Sn substituting for Al in MgAlB4 in P6/mmm (1 in 4) was studied in DFT-PBEsol (remark: doubtful), where its substitution energy equals 3.4 eV.
The (110) surface of Sr8Ca in I4/mmm (17.6 Å film) was studied in hybrid DFT (HSE06) (remark: doubtful: it includes the strain energy of another functional's geometry), where its surface energy σ equals 0.3 J/m2.
tetragonal YSc$_2$ZrSb$_2$ in I4mm, no. 107 was studied in DFT (LDA), where its density of states within about 0.2 eV of the Fermi energy equals 1.137 states/eV per atom.
Within AM05, a neutral Pd-on-Pt antisite (site 2 of 4) in Pt9Pd2Au in P4/mmm (24-atom cell) is found to have a density of states within about 0.4 eV of the Fermi energy of 1.518 states/eV per atom.
Within r2SCAN+D3(BJ)-ATM, monoclinic ZrCl$_2$I$_2$ in P2/c, no. 13 is found to have a calculated largest spacing between adjacent energy levels near the Fermi level of 2.401 eV and a calculated gap between the highest occupied and lowest unoccupied levels of 2.401 eV.
Within HSE12s, the (101) surface of HfPd5In4 in P4/mmm (9.7 Å film) (remark: doubtful: it includes the strain energy of another functional's geometry) is found to have a surface energy σ of 1.4 J/m2.
Within hybrid DFT (HSE06), the (100) surface of Rb2MgClBr3 in Immm (5.0 Å film) is found to have a calculated minimum direct energy gap of 5.227 eV.
Within DFT (r2SCAN), monoclinic Zr$_3$Ni$_4$Si$_2$Ge$_2$ in Cm, no. 8 is found to have a volume of 15 Å^3/atom.
The (001) surface of orthorhombic TaNb$_2$Mo$_3$ in Pmma, no. 51 (film thickness 9.6 Å) was studied in DFT (LDA), where its density of states within about 0.2 eV of the Fermi energy equals 1.269 states/eV per atom.
V$_\text{S}^{×}$ (site 1 of 3) in a sheet of Hf$_2$PtS$_3$Se$_3$ (27-atom cell, chemical potentials of the pure elements) was studied in PET-MAD-S 1.6 (machine-learned potential), where its E$_f$ equals 2.0 eV.
Hf$_\text{Te}^{×}$ in monoclinic Hf$_3$ZrSe$_6$Te$_2$ in P2/m, no. 10 (24-atom host supercell) was studied in HSE06+D3(BJ), where its density of states within about 0.4 eV of the Fermi energy equals 0.324 states/eV per atom.
The (11-20) surface of Hf4C2AsS in P-6m2 (5.0 Å film) was studied in hybrid DFT (HSE06), where its calculated E$_g$ equals 0.0 eV.
In substituting for Sb in Zr6CuSb2 in P-62m (25% In) was studied in DFT (r2SCAN), where its unit-cell parameter a equals 7.777 angstrom, its c equals 3.730 angstrom, its ⟨d⟩ from the doped site to its 9 NNs equals 3.022 angstrom and its ΔV$_{atom}$/V$_{atom}$ equals 0.303 %.
A (100) film of Sr2CoPtO6 (about 8 Å thick) was studied in DFT-PBEsol, where its WF equals 5.2 eV.
Cr2B in I4/mcm was studied in DFT (r2SCAN), where its density of states within about 0.4 eV of the Fermi energy equals 0.758 states/eV per atom.
Within hybrid DFT (HSE06), a neutral Mg vacancy in RbMgAuTe2 in C2/m (30-atom cell, from the pure elements) (remark: doubtful: it includes the strain energy of another functional's geometry) is found to have an E$_f$ of 3.0 eV.
Within DFT-PBEsol, Pb substituting for In in BaMgAg2In2 in P-3m1 (25% Pb) is found to have a density of states within about 0.4 eV of the Fermi energy of 0.481 states/eV per atom.
Li$_\text{Re}^{×}$ in rhombohedral Li$_2$ReO$_3$ in R-3c, no. 167 (48-atom host supercell) was studied in DFT-PBEsol (remark: doubtful), where its density of states within about 0.4 eV of the Fermi energy equals 0.297 states/eV per atom, its spin polarization around the Fermi energy equals 25.45 %, its total spin moment m$_s$ of the cell equals 0.243 Bohr magnetons and its maximum spin magnetic moment on a single atom equals 0.937 Bohr magnetons.
triclinic Zn$_3$P$_2$O$_8$ in P-1, no. 2 was studied in PBEsol+U, where its volume equals 11 Å^3/atom. As measured, Zn3P2O8 (C2/c) has a volume of 12.80 Å³/atom (diffraction).
Within MACE-MPA-0 (machine-learned potential), rhombohedral IrRhNi$_2$Al$_4$ in R-3m, no. 166 is found to have a volume of 13 Å^3/atom.
Within hybrid DFT (HSE06), the (100) surface of orthorhombic La$_5$CoAu$_2$ in Pbam, no. 55 (film thickness 13.5 Å) is found to have a WF of 2.6 eV.
Within HISS, the (110) surface of Hf5Mn4Ga in P4/mmm (6.7 Å film) is found to have a calculated E$_g$ of 0.0 eV.
Mg substituting for Sc (site 4 of 4) in Sc4GaAl3N8 in Cm (1 in 8) was studied in DFT (r2SCAN), where its unit-cell parameter a equals 11.28 angstrom, its b-axis lattice constant equals 3.349 angstrom, its c equals 11.33 angstrom, its ⟨d⟩ from the doped site to its 4 NNs equals 2.078 angstrom and its ΔV$_{atom}$/V$_{atom}$ equals -1.007 %.
Within PET-MAD-S 1.6 (machine-learned potential), rhombohedral Ta$_4$GaTe$_3$SeS$_4$ in R3m, no. 160 is found to have a volume of 24 Å^3/atom.